According to r2SCAN meta-GGA, CdZn5O6 (space group P3m1) has a lowest q = 0 optical phonon frequency ν_opt (minus sign if imaginary) of 34.91 cm^-1, a mean phonon thermal conductivity κph at a temperature of 300 K of 14.15 W/m-K, a κL (⊥ c, 300 K) of 17.72 W/m-K and an average lattice thermal conductivity of the isotopically pure crystal at 300 K of 15.20 W/m-K. At the HSE06 hybrid DFT level, In4AlN5 (space group R3m) shows a mean atomic volume of 14.4 Å³/atom. According to GGA-PBEsol, HfZr3Nb2N6 (space group P-6m2) has a calculated bandgap of 0.00 eV. At the HSE06 hybrid DFT level, PdCuZnAl (space group P4mm) shows a density of electronic states g(E) within roughly 0.2 eV on either side of the Fermi level of 0.228 states/eV per atom and an average Fermi velocity of 11.92 10⁵ m/s. According to r2SCAN meta-GGA, Lu2Zr2Ag (space group I4/mmm) has a density of 8.960 g cm⁻³, an average distance from each atom to its closest neighbor of 3.118 angstrom, a length of lattice vector a of 3.320 angstrom, a lattice constant c of 21.54 angstrom and a mean bond length between the Lu site and its 12 nearest neighbours of 3.230 angstrom. According to HSE06 hybrid DFT, Au2AgZn (space group P4/mmm) (at 3 GPa) has a density of electronic states g(E) within roughly 0.2 eV on either side of the Fermi level of 0.240 states/eV per atom and an average Fermi velocity of 12.12 10⁵ m/s. At the r2SCAN meta-GGA level, MgZn2SeTe2 (space group Imm2) (+4.5% shear strain between [100] and [010]) shows a strain energy per atom of 2.356 meV/atom and a shearing stress of 0.600 GPa. At the PET-OMAD-S (machine-learned potential) level, RuRh2Al3 (space group P4/mmm) shows an elastic stiffness constant C44 of 112.9 GPa, a Hill-averaged Poisson ratio of 0.264, a polycrystalline longitudinal elastic wave velocity vl of 6.436 km/s, a polycrystalline transverse sound velocity of 3.643 km/s and an elastic-constant Debye temperature TD of 511.7 K. At the revTPSS level, BaHfSb2 (space group R-3m) shows a density of electronic states g(E) within roughly 0.2 eV on either side of the Fermi level of 0.233 states/eV per atom and an average Fermi velocity of 6.163 10⁵ m/s. At the GFN1-xTB (tight binding) level, Ga2Al2P3Sb (space group Amm2) (remark: without LO-TO splitting) shows a highest optical phonon frequency at Γ of 377 cm^-1. At the evGW0@r2SCAN level, YCuOS (space group R-3m) shows a calculated Eg (direct) of 2.603 eV. According to rev-vdW-DF2, La2PtTe (space group R-3m) has an E_f of -1.33 eV/atom. According to PET-OMAD-S (machine-learned potential), PtGe (space group P2_13) has an E_f of -0.32 eV/atom. Experiment gives PtGe (Pnma) a formation enthalpy of -91 kJ/mol, or -0.47 eV per atom (by direct synthesis calorimetry). At the HSE06 hybrid DFT level, Ba3Au2Hg2As4 (space group P-3m1) shows an elastic stiffness constant C44 of 18.24 GPa, a Hill-averaged Poisson ratio of 0.276, a polycrystalline longitudinal elastic wave velocity vl of 3.286 km/s, a polycrystalline transverse sound velocity of 1.829 km/s and an elastic-constant Debye temperature TD of 200.6 K. According to GGA-PBEsol, TiNbWN3 (space group Cm) has a bulk modulus K of 348 GPa. At the GGA-PBEsol level, Sr3N2 (space group C2/m) (remark: without LO-TO splitting) shows a highest optical phonon frequency at Γ of 465 cm^-1.